{"formula": "ThGeO4", "sg": "I41/a", "xc": "GGA-PBEsol", "lowest optical-branch frequency at the BZ center (negative for an imaginary mode) [cm^-1]": 111.2, "orientationally averaged electronic relative permittivity ε_r,∞": 4.501, "n_avg (long-wavelength limit, mean over directions)": 2.122, "extraordinary minus ordinary refractive index": 0.004, "measured": "ThGeO4 (I41/amd): refractive index 1.954 (at 589 nm, along c, polarizing microscope)"}
{"formula": "Ti5NbN6", "sg": "C2/m", "case": "-3% biaxial strain in the (001) plane", "xc": "GGA-PBEsol", "density of states N(E) averaged over approximately E_F ± 0.4 eV [states/eV per atom]": 0.395, "energy difference ΔE with respect to the unstrained lattice [meV atom⁻¹]": 36.12, "mean in-plane stress σ_∥ (positive = tensile) [GPa]": -21.17}
{"formula": "zinc-blende ZnTe", "xc": "PBE0", "theoretical minimum direct band gap [eV]": 2.495, "measured": "band gap 2.26 eV"}
{"formula": "vanadium(IV) oxide", "sg": "Imma, #74", "case": "spins alternating (010) planes", "xc": "GGA-PBEsol", "average volume per atom [A^3/atom]": 15, "measured": "VO2 (P21/c): volume 9.79 Å³/atom (diffraction)"}
{"formula": "VCSi", "sg": "Fdd2, #43", "case": "at 1.5 GPa", "xc": "GGA-PBE", "density of states N(E) averaged over approximately E_F ± 0.2 eV [states/eV per atom]": 0.548}
{"formula": "InGaSeTe", "sg": "P-6m2, #187", "xc": "PET-OMat-S+D3(BJ) (machine-learned potential)", "remark": "without LO-TO splitting", "highest optical phonon frequency at Γ [cm^-1]": 271}
{"formula": "Sn2SiGeO8", "sg": "Cmmm", "xc": "GGA-PBE", "theoretical energy gap [eV]": 1.5}
{"formula": "NaNiSe2", "sg": "C2/c, #15", "case": "+2% biaxial strain in the (001) plane", "xc": "r2SCAN meta-GGA", "density of states N(E) averaged over approximately E_F ± 0.2 eV [states/eV per atom]": 0.680}
{"formula": "W4SSe7", "sg": "Cm", "case": "+3% uniaxial strain along [100]", "xc": "PBE0@PBE", "theoretical minimum direct band gap [eV]": 2.312}
{"formula": "TlAuNAs", "sg": "R3m, #160", "case": "at 3 GPa", "xc": "r2SCAN meta-GGA", "electronic density of states at the Fermi level N(E_F) [states/eV per atom]": 0.524, "average electron speed at the Fermi level [10⁵ m/s]": 6.203}
{"formula": "SnGe2Si3N8", "sg": "Pm, #6", "xc": "PET-OMat-S (machine-learned potential)", "E_f [eV per atom]": -0.5}
{"formula": "La2FeAlO6", "sg": "Pmmm, #47", "xc": "r2SCAN+rVV10", "density of states N(E) averaged over approximately E_F ± 0.2 eV [states/eV per atom]": 0.110, "spin polarisation near the Fermi level [%]": -26.54}
{"formula": "pre-perovskite lead(II) titanate", "case": "+1% biaxial strain in the (110) plane", "xc": "SevenNet-0 (machine-learned potential)", "energy difference ΔE with respect to the unstrained lattice [meV atom⁻¹]": 1.186, "mean in-plane stress σ_∥ (positive = tensile) [GPa]": 1.218}
{"formula": "hexagonal Ni2In", "xc": "r2SCAN meta-GGA", "average volume per atom [A^3/atom]": 14, "measured": "volume 12.97 Å³/atom (diffraction)"}
{"formula": "antifluorite dirubidium telluride", "sg": "Fm-3m, #225", "xc": "PBEsol+SOC", "theoretical energy gap [eV]": 1.6, "measured": "Rb2Te (phase not stated): band gap 3.3 eV"}
{"formula": "beta-gallium monosulfide", "case": "-0.75% biaxial strain in the (0001) plane", "xc": "PBE+D3", "remark": "without LO-TO splitting", "highest optical phonon frequency at Γ [cm^-1]": 370, "measured": "unstrained GaS (layered hexagonal, P63/mmc): highest zone-centre phonon 359 cm⁻¹ (Raman spectroscopy)"}
{"formula": "MnFe4Co2Ni3", "sg": "P4mm", "case": "on the lattice of MnFe4Pd2Ni3", "xc": "GGA-PBE", "density of states N(E) averaged over approximately E_F ± 0.2 eV [states/eV per atom]": 0.931, "spin polarisation near the Fermi level [%]": -58.28, "largest on-site spin moment [μB]": 3.394}
{"formula": "diamond (carbon)", "case": "-1% biaxial strain in the (001) plane", "xc": "LCBOP (force field)", "average volume per atom [A^3/atom]": 6, "measured": "unstrained C (Fd-3m): volume 5.67 Å³/atom (293 K, diffraction)"}
{"formula": "PbSnBr4", "sg": "R-3m", "xc": "LDA (VWN)", "remark": "doubtful", "directional harmonic mean hole mass ⟨1/m_h*⟩⁻¹ [m0]": 2.729}
{"formula": "Au5CuSn6", "sg": "P-3m1", "case": "+0.8% biaxial strain in the (0001) plane", "xc": "SevenNet-l3i5 (machine-learned potential)", "energy difference ΔE with respect to the unstrained lattice [meV atom⁻¹]": 0.677, "mean in-plane stress σ_∥ (positive = tensile) [GPa]": 0.581}
{"formula": "FePtNi", "sg": "Imm2, #44", "xc": "BLYP", "density of states N(E) averaged over approximately E_F ± 0.2 eV [states/eV per atom]": 0.810, "average electron speed at the Fermi level [10⁵ m/s]": 3.396, "spin polarisation near the Fermi level [%]": -57.16, "largest on-site spin moment [μB]": 2.963}
{"formula": "Ga5PAs4", "sg": "R3m, #160", "xc": "HSE03", "theoretical energy gap [eV]": 1.4, "measured": "Ga5PAs4 (alloy, F-43m): band gap 1.62 eV (300 K)"}
{"formula": "Pb3SnTi2O9", "sg": "Cm", "xc": "LAK", "remark": "doubtful: it includes the strain energy of another functional's geometry", "E_f [eV per atom]": -2.3}
{"formula": "PbZnS2", "sg": "R-3m, #166", "case": "-3% biaxial strain in the (0001) plane", "xc": "rev-vdW-DF2", "out-of-plane strain ε_⊥ for the (0001) orientation [%]": 3.345}